First-principles data

Compound & Space group & Method & Net magnetic moment [μB per atom] & measured \\
\hline
Mo11Cr5 & Pm, No. 6 & r2SCAN & 0.02 & - \\
CeAm2N3 & Immm, No. 71 & r2SCAN & 2.16 & - \\
La3NpO7 & P-1, No. 2 & r2SCAN & 0.18 & - \\
Hf6NiRu5 & Immm & r2SCAN & 0.00 & - \\
Pb2CeMnO6 & C2/m, No. 12 & r2SCAN+U & 0.00 & - \\
Mn5Ga2B2 & Cmce, No. 64 & r2SCAN & 0.00 & - \\
LaCo6Ge4 & P-6m2, No. 187 & r2SCAN & 0.00 & - \\
Sc6CoSb2 & P-62m, No. 189 & r2SCAN & 0.37 & - \\
Ca2Rh3O8 & C2/m, No. 12 & r2SCAN & 0.00 & - \\
Co3IrSi2 & Pmc21 & r2SCAN & 0.00 & - \\
Mn6Ga29 & P-1, No. 2 & r2SCAN & 0.00 & - \\
Y8CoSn2 & C2/m, No. 12 & r2SCAN & 0.00 & - \\
Sr3OsO6 & P-1, No. 2 & r2SCAN & 0.00 & Sr3OsO6 (cubic B-site-ordered double perovskite, Fm-3m): saturation moment per atom = 0.077 μB (film, 1.9 K, SQUID-VSM magnetometry) \\
MnInAlSe4 & I-4, No. 82 & r2SCAN+rVV10 & 0.00 & - \\
MgZn2Fe3O8 & R-3m, No. 166 & r2SCAN+U & 0.00 & - \\
CaV3O(PO4)3 & P21, No. 4 & r2SCAN+U & 0.30 & - \\
Rb7N12Cl & R-3, No. 148 & r2SCAN & 0.30 & - \\
HfZr2CoRh2Al3 & Amm2 & r2SCAN & 0.00 & - \\
CaY2Zn & P4/mmm & r2SCAN & 0.00 & - \\
K4Pa3NpN8 & R-3m, No. 166 & r2SCAN & 0.12 & - \\
Ni4Pd3Pt2 & C2/m, No. 12 & r2SCAN & 0.61 & - \\
La2YbPdPt2Sn3 & Amm2, No. 38 & r2SCAN & 0.00 & - \\
Sc6Rh2O & P21/c, No. 14 & r2SCAN & 0.10 & - \\
CeSn3 & Pm-3m, No. 221 & r2SCAN & 0.26 & - \\